Computed values

crystal & space group & system & theory & volume [Å^3/atom] & experiment \\
\hline
orthorhombic V3C & Pnma & - & r2SCAN+rVV10 & 10.8 & - \\
Cs2RbInF6 & Fm-3m & - & r²SCAN & 21.2 & - \\
SBr3 & Cm & - & vdW-DF & 33.3 & - \\
monoclinic Sn3Ge3S2Te4 & Pm & - & PBEsol & 26.7 & - \\
orthorhombic ordered Ba0.5Sr0.5GaF5 & Imm2 & - & HSE06 & 16.1 & - \\
β-RbCuC2 & - & - & PBEsol & 24.2 & volume 24.47 Å³/atom (diffraction) \\
tetragonal Ir8Fe & I4/mmm & - & PET-OMat-S (machine-learned potential) & 14.1 & - \\
In3AlAs2Sb2 & Pmm2 & - & r²SCAN & 30.2 & - \\
orthorhombic cadmium metaborate & Cccm & - & PBEsol & 9.4 & - \\
UCr2 & Imma & - & SevenNet-0 (machine-learned potential) & 15.1 & - \\
monoclinic Rb2K2AuBr2Cl & P2/m & +1.2% biaxial strain in the (001) plane & LDA & 33.3 & - \\
monoclinic ordered LaSi0.25Ge0.75 & Cm & - & PBEsol & 25.7 & - \\
KNa2YCl6 & R3 & +1.5% biaxial strain in the (0001) plane & MACE-MPA-0 (machine-learned potential) & 30.1 & - \\
orthorhombic indium(I) selenide & Pnnm & at 4 GPa & PBEsol & 24.9 & - \\
monoclinic C24H28N2O4 & C2/c & at 1 GPa & PET-OMAD-S+D3(BJ) (machine-learned potential) & 8.1 & C24H28N2O4 (C2/c) at ambient pressure: volume 9.47 Å³/atom (173 K, diffraction) \\
monoclinic Cu4ZrSnO6 & Cm & - & r²SCAN & 12.7 & - \\
Ge2Si3 & Imma & - & MACE-MPA-0 (machine-learned potential) & 21.4 & - \\
monoclinic C5H5FIN & P21/m & at 1.5 GPa & PET-OMAD-S+D3(BJ) (machine-learned potential) & 11.3 & - \\
rhombohedral TaWCo9Cu & R3m & - & PBEsol & 11.2 & - \\
Ag2GeS3 & Cmc21 & -2.4% uniaxial strain along [010] & SOGGA & 21.1 & unstrained Ag2GeS3 (Cmc21): volume 22.06 Å³/atom (diffraction) \\
orthorhombic PdCuAuIn & Pmmm & - & PBEsol & 15.7 & - \\
orthorhombic ZrTi2S & Cmcm & - & PET-OMat-S (machine-learned potential) & 16.4 & - \\
monoclinic BaVO3 & P21/m & - & r²SCAN & 17.1 & - \\
hexagonal Zr3Pt3Ge2Si & P-62m & - & MACE-MPA-0 (machine-learned potential) & 17.2 & - \\